Computed values

Within DFT (r2SCAN), monoclinic Al$_{3}$GaS$_{4}$Te$_{2}$ (Cm) is found to have a m$_{e}$* of 0.40 m₀.
Within WC, cubic LiRuPdIn (F$\bar{4}$3m) is found to have a formation energy per atom of -0.1 eV/atom.
Within hybrid DFT (HSE06), Sn2Se3 (C2/m) is found to have an electronic density of states near the Fermi level (within about 0.4 eV) of 0.337 states/eV per atom.
cubic Hf$_{3}$Au (Pm$\bar{3}$n) was studied in DFT (r2SCAN), where its volume per atom equals 20 Å³/atom.
InGaPSb (P3m1) was studied in PET-MAD-S 1.6 (machine-learned potential), where its volume per atom equals 27 Å³/atom.
Within HSEsol+SOC, hexagonal CaHOBr (P6$_{3}$mc) is found to have a calculated band-gap energy of 5.5 eV.
monoclinic CaOCl (C2/m) was studied in rVV10 (remark: doubtful), where its m$_{e}$* equals 1.32 m₀.
Within DFT (r2SCAN), tetragonal In$_{4}$AlSb$_{5}$ (I$\bar{4}$m2) (strained +0.75% in shear between [110] and [001]) is found to have an E$_{strained}$ − E$_{unstrained}$ of 0.186 meV atom⁻¹ and a shearing stress (τ) of 0.234 GPa.
Within rSCAN, 2H-TaS$_{2}$ (ε$_{biax}$ = +3% in the (0001) plane, all other strains zero) is found to have an electronic density of states near the Fermi level (within about 0.2 eV) of 0.863 states/eV per atom.
Within DFT (PBEsol), HfInSe (P4/nmm) is found to have an electronic density of states near the Fermi level (within about 0.2 eV) of 0.405 states/eV per atom, a polarization-averaged intraband plasma energy of 4.592 eV, an in-plane Drude plasma frequency of 5.459 eV, a ħω_p,c of 1.913 eV, a (ρλ)_avg over directions of 16.89 10⁻¹⁶ Ω m² and a basal-plane resistivity scaling figure of merit (ρ$_{0λ}$) of 12.73 10⁻¹⁶ Ω m².
Within MS-B86bl, orthorhombic NiB$_{2}$ (Pmmn) is found to have an electronic density of states near the Fermi level (within about 0.2 eV) of 0.336 states/eV per atom.
InAl3Sb2As2 (Cm) (-1.6% biaxial strain in the (010) plane) was studied in r2SCAN+D4, where its E$_{strained}$ − E$_{unstrained}$ equals 5.544 meV atom⁻¹ and its mean in-plane stress (negative in compression) equals -2.069 GPa.
Within hybrid DFT (HSE06), trigonal Pb$_{3}$Hf$_{2}$SnO$_{9}$ (P3m1) is found to have a volume per atom of 14 Å³/atom.
trigonal MgYAlGe$_{2}$ (P3m1) was studied in r2SCAN+SOC, where its formation energy per atom equals -0.6 eV/atom.
monoclinic Lu$_{6}$As$_{2}$PSb$_{3}$ (C2/m) was studied in DFT (PBEsol), where its lowest zone-center optical phonon frequency (negative if imaginary) equals 64.12 cm-1.
Within r2SCAN+D4, monoclinic Cs$_{3}$KLi$_{2}$P$_{2}$ (Pm) (strained +3.38% in shear between [001] and [010]) is found to have a static dielectric constant of 14.
tetragonal Sc$_{3}$ZrSn$_{2}$ (P$\bar{4}$m2) was studied in PET-OMAD-S (machine-learned potential), where its volume per atom equals 23 Å³/atom.
CaLa2Se4 (Fd-3m) was studied in PBEsol+D3, where its calculated min. direct gap equals 2.202 eV.
Within hybrid DFT (HSE06), hexagonal CaO (P6$_{3}$/mmc) is found to have a calculated min. direct gap of 4.475 eV. As measured, CaO (NaCl type, Fm-3m) has a smallest direct gap of 6.88 eV (single crystal, 2 K, direct gap at X point).
tetragonal RbVSe$_{2}$ (I$\bar{4}$m2) was studied in PBEsol+DMFT, where its largest screened d-shell local moment in the paramagnetic phase equals 1.951 Bohr magnetons and its largest unscreened (instantaneous) d-shell local moment equals 2.426 Bohr magnetons.
Within DFT (PBEsol), orthorhombic Sn$_{2}$AlNbO$_{6}$ (Pmm2) (remark: doubtful: it relaxed to a cell whose proportions differ from the given one's by over 8%) is found to have a m$_{h}$* (harmonic average over directions) of 0.432 m₀.
Within PET-OMat-S (machine-learned potential), orthorhombic Mo$_{4}$SiCN$_{2}$ (Pmm2) is found to have a Voigt–Reuss–Hill shear modulus of 143.0 GPa, a Young's modulus (Voigt–Reuss–Hill average) of 369.4 GPa, a ν (Hill average) of 0.291, a longitudinal sound velocity v$_{l}$ (polycrystalline) of 7.708 km s⁻¹, an aggregate shear-wave velocity V$_{S}$ of 4.184 km s⁻¹ and an elastic Debye temperature θ$_{D}$ of 616.1 K.
Within PBEsol+D3(BJ), K2GaF5 (P4/mmm) is found to have a calculated band-gap energy of 5.5 eV.
Si-III (uniaxially strained by +2.4% along [111]) was studied in DFT (LDA), where its volume per atom equals 18 Å³/atom. When unstrained Si (Ia-3) is measured, the volume is 18.26 Å³/atom (diffraction).